According to DFT (PBEsol), tetragonal Ti2VSi2 (space group P4/mbm) (-1% uniaxial strain along [110]) has a volume of 14.1 Å³/atom. According to PET-OMat-S (machine-learned potential), trigonal Mg2Cd3HgS6 (space group P3m1) has a volume of 25.2 Å³/atom. According to HSE06 hybrid DFT, orthorhombic Cs3Ta2NbO9 (space group Cmmm) has a volume of 13.8 Å³/atom. According to r2SCAN+D3(BJ)-ATM, triclinic MgBi4O8 (space group P-1) (-2% biaxial strain in the (001) plane) has a volume of 14.7 Å³/atom. According to BEEF-vdW, rhombohedral Sc4Ir2Pt (space group R-3m) has a volume of 19.2 Å³/atom. At the optB88-vdW level, tetragonal InAl2BN4 (space group P-42m) (+3% biaxial strain in the (001) plane) shows a volume of 10.7 Å³/atom. At the r2SCAN meta-GGA level, hexagonal RbAu5 (space group P6/mmm) shows a volume of 22.0 Å³/atom. Experiment gives it a volume of 21.30 Å³/atom (diffraction). At the HSE06 hybrid DFT level, orthorhombic Zn4Si (space group Cmmm) shows a volume of 16.5 Å³/atom. According to r2SCAN meta-GGA, orthorhombic V6Pd2CuAu (space group Amm2) (-2% uniaxial strain along [001]) has a volume of 13.8 Å³/atom. At the r2SCAN meta-GGA level, Ta2TiVSi4 (space group Pmm2) shows a volume of 14.9 Å³/atom. At the rMS-RPBEl level, Cs4Au2PBi (space group Amm2) shows a volume of 43.8 Å³/atom. According to rVV10, monoclinic Cu2SbAsS8 (space group C2) has a volume of 25.0 Å³/atom. At the DFT (PBEsol) level, trigonal Cs3Cl2Br (space group P-3m1) shows a volume of 42.7 Å³/atom. According to r2SCAN meta-GGA, trigonal InGa5As3Sb3 (space group P3m1) has a volume of 26.8 Å³/atom. At the B3LYP level, monoclinic NaGaAs (space group C2/m) (-1% biaxial strain in the (001) plane) shows a volume of 24.1 Å³/atom. According to SevenNet-0 (machine-learned potential), CuPt-ordered InAlP2 (space group R3m) has a volume of 23.5 Å³/atom. At the SG4 level, cubic NiLa3O (space group Pm-3m) shows a volume of 23.2 Å³/atom. At the HSE06 hybrid DFT level, orthorhombic W5Cu (space group Cmmm) shows a volume of 15.4 Å³/atom. At the r2SCAN meta-GGA level, rhombohedral MgHgZn2S4 (space group R3m) (+2.4% biaxial strain in the (0001) plane) shows a volume of 22.5 Å³/atom. At the DFT (PBEsol) level, tetragonal Co2TiSi2 (space group I4/mmm) shows a volume of 12.5 Å³/atom. At the r2SCAN+SOC level, monoclinic K2Tl3InI6 (space group C2) shows a volume of 43.7 Å³/atom. At the r2SCAN+D3(BJ)-ATM level, orthorhombic KNa2ZnH5 (space group Immm) shows a volume of 12.6 Å³/atom. According to rigid-ion Morse (force field), orthorhombic Sr2ZnO3 (space group Pnma) (+2% biaxial strain in the (100) plane) has a volume of 15.0 Å³/atom. According to HISS+SOC, ZnGa2Se3S (space group Cm) has a volume of 23.0 Å³/atom.